First-principles data

Crystal & Space group & System & experiment & Theory & Remark & Result \\
\hline
pyromorphite (lead chlorophosphate) & - & - & - & BLYP & - & optical dielectric constant 4.12 \\
KB6 & Pm-3m & - & a = 4.233 Å (cubic) & B3LYP & - & lattice parameter along the a axis 4.220 Å \\
Ca2MgSi2O7 & P-421m & - & static permittivity = 7.97 (along c, two-terminal capacitance at 1 MHz) & r2SCAN+rVV10 & - & static dielectric constant κ 10.1 \\
Au$_2$Hf & I4/mmm & - & - & PBEsol & - & net spin moment 0.00 μB per atom \\
BaCuFTe & P4/nmm & - & - & HSE06+D3 & - & volume per atom 21.9 Å³/atom \\
magnesium aluminate spinel & - & - & - & revPBE & the highest of several & zone-centre longitudinal optic mode frequency 803 cm⁻¹ \\
potassium triniobate (KNb$_3$O$_8$) & Cmcm & - & - & r2SCAN & the highest of several in any direction & zone-centre longitudinal optic mode frequency 1002 cm⁻¹ \\
C14 HfMn$_2$ & - & - & volume = 14.79 Å³/atom (diffraction) & r2SCANh & - & volume per atom 17.1 Å³/atom \\
Hg$_3$S$_4$Tl$_2$ & C2/c & on the r2SCAN+rVV10 structure & - & mBJ & - & theoretical lowest direct bandgap 2.38 eV \\
Pb3Bi2S6 & Cmcm & - & volume = 25.89 Å³/atom (diffraction) & OFR2 & - & volume per atom 25.5 Å³/atom \\
cobalt titanate (CoTiO$_3$) & R$\bar{3}$ & - & highest zone-centre phonon = 695 cm⁻¹ (powder, Raman spectroscopy) & rev-vdW-DF2 & without LO-TO splitting & highest phonon wavenumber at q = 0 (without LO–TO splitting) 645 cm⁻¹ \\
GeP$_4$Rb$_4$Se$_{12}$ & Pca2$_1$ & - & - & r2SCAN & - & enthalpy of formation -0.67 eV/atom \\